Computed values

At the BEEF-vdW level, LaPdAl (space group P-6m2) shows a density of states within about 0.2 eV of the Fermi level of 0.881 states/eV per atom and a mean Fermi velocity of 4.091 10⁵ m/s.
According to DFT-PBEsol, hexagonal TiZnAl (space group #187) (in the TiZnGa lattice) has a lowest optical phonon at the zone centre (negative if imaginary) of 102.7 cm⁻¹, a resistivity from phonons at 300 K (in the basal plane) of 49.76 μΩ cm, a resistivity from phonons at 300 K (along c) of 14.22 μΩ cm, an electron-phonon coupling constant λ of 0.237 and an electrons' mean free path at 300 K of 7.779 nm.
At the DFT-PBEsol level, Ba4SbBiO (space group I4mm) (remark: without LO-TO splitting) shows a top optical phonon of 242 cm-1.
At the DFT (LDA) level, hexagonal Ni3AuSn2 (space group #191) (remark: doubtful: it includes the strain energy of another functional's geometry) shows an energy of formation of -0.14 eV/atom.
At the CAM-B3LYP level, rhombohedral CdAlSbSe (space group #160) shows a calculated band gap of 3.67 eV.
At the PET-OMat-S (machine-learned potential) level, rhombohedral Mg2ZnBe3As3H3 (space group #146) shows a volume of 13.2 Å³/atom.
At the DFT-r2SCAN level, Ca2LaTaO6 (space group R-3) (+0.8% biaxial strain in the (0001) plane) (remark: without LO-TO splitting) shows a top optical phonon of 755 cm-1.
According to HISS, trigonal W2TiSiC4 (space group #156) (-1% (0001) biaxial strain) has a volume of 11.8 Å³/atom.
At the MACE-MPA-0 (machine-learned potential) level, hexagonal MgZr2C (space group #194) (remark: without LO-TO splitting) shows a top optical phonon of 460 cm-1.
According to DFT-r2SCAN, cubic ScMoFe4 (space group #216) (remark: doubtful) has a lowest optical phonon at the zone centre (negative if imaginary) of 100.1 cm⁻¹.
At the revTPSS level, tetragonal PbGe2SSeTe (space group #107) shows a volume of 25.4 Å³/atom.
According to r2SCAN+D3(BJ)-ATM, cubic Ba3GeO5 (space group #215) (remark: doubtful) has a hole mass (harmonic mean over directions) of 1.070 m_e.
According to DFT-r2SCAN, rhombohedral ordered In0.6Ga0.4P0.4Sb0.6 (space group #160) has a density of 5.213 g/cm³, a mean distance to the nearest neighbour of 2.606 Å, a lattice constant a of 4.330 Å, a lattice constant c of 53.62 Å and a mean distance from the Ga site to its 4 nearest neighbours of 2.563 Å.
According to DFT-PBEsol, tetragonal MgLu2SiO6 (space group #87) has an energy of formation of -3.17 eV/atom.
According to r2SCAN+rVV10, monoclinic Zr3S4Se2 (space group #8) has a density of 4.335 g/cm³, a mean distance to the nearest neighbour of 2.587 Å, a lattice constant a of 13.60 Å, a lattice constant b of 3.712 Å, a lattice constant c of 8.786 Å and a β of the conventional cell of 104.8 °.
At the HSE06+D3(BJ) level, YSbSe4 (space group P-1) (at 0.5 GPa) (remark: without LO-TO splitting) shows a top optical phonon of 290 cm-1.
According to DFT-HSE06, CsAgHfF6 (space group P312) has a calculated smallest direct gap of 5.461 eV, a shear modulus (Hill average) of 6.30 GPa, a Young's modulus (Hill average) of 16.95 GPa, an elastic constant C11 of 34.69 GPa, an elastic constant C12 of 23.65 GPa and an elastic constant C13 of 11.60 GPa.
According to OFR2, cubic HfFe5 (space group #216) (pressurized to 5 GPa) has a density of states within about 0.2 eV of the Fermi level of 0.639 states/eV per atom, a spin polarisation near the Fermi level of -16.97 % and a largest spin moment on one atom of 2.880 μB.
According to BEEF-vdW, trigonal MnTe2 (space group #164) (in the VTe2 lattice) (remark: doubtful: it relaxed to a cell whose proportions differ from the given one's by over 8%) has a net moment of 0.97 μB/atom.
At the DFT-r2SCAN level, tetragonal RhPdZnAl (space group #99) (ε_[110] = +1.5%, uniaxial) (remark: without LO-TO splitting) shows a top optical phonon of 329 cm-1.
According to MACE-MPA-0+D3(BJ) (machine-learned potential), monoclinic CaZrP2O8 (space group #12) has a shear modulus (Hill average) of 44.24 GPa, a Young's modulus (Hill average) of 107.3 GPa, a Poisson's ratio (Hill average) of 0.213, a longitudinal speed of sound in a polycrystal of 6.027 km/s, a transverse speed of sound in a polycrystal of 3.639 km/s and an elastic Debye temperature of 505.4 K.
According to DFT-PBEsol, trigonal AgLiCdO2 (space group #156) has a lowest optical phonon at the zone centre (negative if imaginary) of 51.95 cm⁻¹.
At the r2SCAN+SOC level, tetragonal ordered CuIn0.5Ga0.5S2 (space group #121) shows a volume of 19.8 Å³/atom.
At the DFT-r2SCAN level, cubic Ag2LiRhH6 (space group #225) shows a mean electron mass of 0.83 m_e.
According to r2SCAN+rVV10, tetragonal MnZnSe2 (space group #115) has a largest spin moment on one atom of 4.245 μB.
At the MS0 level, hexagonal LiNbO2 (space group #194) (ε_[11-20] = -2%, uniaxial) shows a volume of 9.3 Å³/atom. When unstrained LiNbO2 (P63/mmc) is measured, the volume is 9.66 Å³/atom (diffraction).
According to AK13, orthorhombic ScPO4 (space group #65) has a mean electronic relative permittivity of 4.059 and a long-wavelength refractive index (mean over directions) of 2.015.
According to HISS, rhombohedral W3Ta (space group #166) has a density of states within about 0.4 eV of the Fermi level of 0.317 states/eV per atom.
At the DFT-HSE06 level, triclinic ordered Na0.75Li0.25HS (space group #1) (in the Na3LiH4Se4 lattice) shows a calculated smallest direct gap of 4.237 eV.
According to WC, rhombohedral CsNaPtH2 (space group #160) (remark: doubtful) has a hole mass (harmonic mean over directions) of 7.518 m_e.
According to DFT-PBEsol, tetragonal ordered LaCoGe0.5Si0.5 (space group #99) has a lowest optical phonon at the zone centre (negative if imaginary) of 95.55 cm⁻¹.
According to DFT-r2SCAN, cubic Ni2Al (space group #227) (remark: without LO-TO splitting) has a top optical phonon of 436 cm-1.